Simulation summary

With HSE12, we obtain for Cd₂SrAs₂ in P3̄m1, no. 164 a computed band gap of 1.14 eV.
Calculations on BaSr₂Mg in P4/mmm, no. 123 with HSE06 hybrid DFT yield a computed band gap of 0.00 eV.
Calculations on CsSbBr6 in R-3 with r2SCAN meta-GGA yield a computed band gap of 1.32 eV.
Calculations on ordered Cs₁.₅Rb₀.₅Te in P4̄m2, no. 115 with vdW-DF3-opt1 yield a computed band gap of 1.66 eV.
With HSE06 hybrid DFT, we obtain for CsMgZn₃As₃ in Pmm2, no. 25 a computed band gap of 1.05 eV.
Calculations on In6BiPt3 in Cm with HSE06 hybrid DFT yield a computed band gap of 0.00 eV.
Calculations on ordered SrS₀.₂₅Se₀.₇₅ in P4/mmm, no. 123 with DD-RSH-CAM yield a computed band gap of 3.84 eV.
Calculations on Y₂Ir₂Cd in Immm, no. 71 with DFT-LDA yield a computed band gap of 0.00 eV.
With GGA-PBEsol, we obtain for AsTe₂ in C2/m, no. 12 a computed band gap of 0.00 eV.
Calculations on LaPtI in P-3m1 (+2.25% biaxial strain in the (0001) plane, other dimensions held) with MGGAC yield a computed band gap of 1.06 eV.
With rev-vdW-DF2, we obtain for Ta₂Ru in P3̄m1, no. 164 a computed band gap of 0.00 eV.
Calculations on Zr₂Fe in I4/mcm, no. 140 with HISS yield a computed band gap of 0.00 eV. In the lab, it shows a band gap of 0 eV (a metal, no gap).